First-principles data

Crystal & Space group & Case & experiment & Method & Remark & Result \\
\hline
tetragonal CdF$_{2}$I$_{2}$Rb$_{2}$ & I4/mmm, No. 139 & - & - & r2SCAN & - & energy of formation -2.1 eV per atom \\
MnFeIr2 & I-4m2 & - & - & r2SCAN & - & density of states within about 0.2 eV of the Fermi level 0.821 states/eV per atom; mean Fermi velocity 3.023 10⁵ m/s; spin polarisation near the Fermi level 12.15 %; largest spin moment on one atom 3.454 μB \\
GaAlSTeSe & P1 & - & - & r2SCAN & - & mean electronic relative permittivity 6.232; long-wavelength refractive index (mean over directions) 2.496 \\
wurtzite GaSb & - & - & GaSb (F-43m): shear modulus = 34.2 GPa (isotropic average of measured elastic constants), Poisson's ratio = 0.248 (isotropic average of measured elastic constants), longitudinal speed of sound = 4.26 km/s (298 K); GaSb (sphalerite, F-43m): Young's modulus = 76 GPa, Knoop hardness = 4.48 GPa (varies by 0.27 GPa with indenter orientation) & PBEsol & - & shear modulus (Hill average) 30.06 GPa; Young's modulus (Hill average) 75.32 GPa; energy relative to the zinc blende structure 13.00 meV/atom; Poisson's ratio (Hill average) 0.253; Vickers hardness (empirical estimate) 4.538 GPa; longitudinal speed of sound in a polycrystal 4.038 km/s \\
tetragonal GeZr$_{2}$ & I4/mcm, No. 140 & - & - & TM & - & density of states within about 0.2 eV of the Fermi level 0.483 states/eV per atom \\
trigonal Au$_{2}$Cd$_{2}$MgY & P$\bar{3}$m1, No. 164 & biaxially strained by +0.5% in the (0001) plane & - & r2SCAN & without LO-TO splitting & top optical phonon 230 cm⁻¹ \\
cubic Ba$_{2}$NbO$_{6}$Zr & Fm$\bar{3}$m, No. 225 & under an applied pressure of 6 GPa & - & HSEsol & - & density of states within about 0.2 eV of the Fermi level 0.182 states/eV per atom \\
YCo2P2 & Fmmm & - & - & HSE06 & - & volume 14 Å³ per atom \\
rhombohedral AsBiLa$_{6}$O$_{12}$ & R$\bar{3}$, No. 148 & - & - & SevenNet-l3i5 (machine-learned potential) & - & elastic constant C44 38.86 GPa; highest zone-centre vibration of the computed cell 476.8 cm⁻¹; Poisson's ratio (Hill average) 0.347; longitudinal speed of sound in a polycrystal 4.938 km/s; transverse speed of sound in a polycrystal 2.387 km/s; elastic Debye temperature 307.8 K \\
tetragonal MgNbPd$_{6}$ & P4/mmm, No. 123 & - & - & PBEsol & - & elastic constant C33 241.9 GPa; elastic constant C44 108.1 GPa; Poisson's ratio (Hill average) 0.304; longitudinal speed of sound in a polycrystal 5.246 km/s; transverse speed of sound in a polycrystal 2.784 km/s; elastic Debye temperature 376.2 K \\
O1-NiO$_{2}$ & - & - & - & rev-vdW-DF2 & - & calculated band gap 0.7 eV \\
orthorhombic ordered BeMgS$_{0.5}$Te$_{1.5}$ & Pmm2, No. 25 & - & - & BLYP+D4 & without LO-TO splitting & top optical phonon 503 cm⁻¹ \\